First-principles data

MoWPt10 (space group C2/m)
functional: AM05
calculated E_g: 0.00 eV

Al3In4P4Sb3 (space group R3m)
functional: AK13
conduction-band effective mass: 0.16 m_0

barium platinum tin germanide BaPtSnGe2 (space group Fmm2)
functional: WC
calculated E_g: 0.00 eV

indium gold arsenide InAuAs2 (space group P2/m)
functional: r2SCAN+SOC
cell volume per atom: 22.3 Å³ per atom

Y3LuSb2Te2 (space group Cm)
functional: HISS
cell volume per atom: 29.0 Å³ per atom

Mg2AuIn (space group Fm-3m)
functional: r2SCAN-L
calculated E_g: 0.00 eV

LaBS3 (space group C2/m)
functional: B3LYP+SOC
calculated E_g^dir: 3.359 eV
experimental value: LaBS3 (Pna21): band gap 3.18 eV

FeB2O4 (space group C2/c)
functional: HSE06 hybrid DFT
remark: not the ground state
highest spin magnetic moment among all atomic sites: 3.609 μ_B

titanium niobium vanadium silicide Ti4NbV3Si4 (space group I-42m)
functional: SevenNet-l3i5 (machine-learned potential)
cell volume per atom: 15.1 Å³ per atom

LiYRhSb (space group F-43m)
functional: DD-r2SCANH
calculated E_g: 1.04 eV

TiZrHf2S4Se4 (space group C2/m)
functional: HSE06+D3(BJ)
remark: doubtful: the cell and its end members may not have kept one structure
ΔH_mix relative to HfZrS2Se2 (P2/m) and HfTiS2Se2 (P2/m): 5.880 meV per atom

intermetallic CaLaNiCu (space group Amm2), ε = -4.5% along [001], all other strain components zero
functional: r2SCAN meta-GGA
remark: without LO-TO splitting
highest optical phonon frequency at Γ: 189 1/cm

Ca3PbS4 (space group P4/mmm), at 4 GPa
functional: r2SCAN meta-GGA
unit-cell parameter a: 4.008 Å
lattice parameter c: 11.33 Å
crystallographic density D_x: 4.156 g cm⁻³
average nearest-neighbour interatomic distance: 2.797 Å
distance from lead to the closest atom in its first coordination shell: 2.834 Å
longest Pb–neighbour distance in the first coordination sphere: 2.904 Å

cobalt hafnium silicide Co2HfSi2 (space group I4/mmm), (100)-plane biaxial strain: -3%
functional: DFT (PBEsol)
electrical resistivity at 300 K: 13.5 uOhm cm

Rb3OI (space group Pm-3m)
functional: PET-MAD-S 1.6 (machine-learned potential)
bulk modulus: 18 GPa

intermetallic Mg2ScIn (space group P4/mmm)
functional: DFT-LDA
cell volume per atom: 20.8 Å³ per atom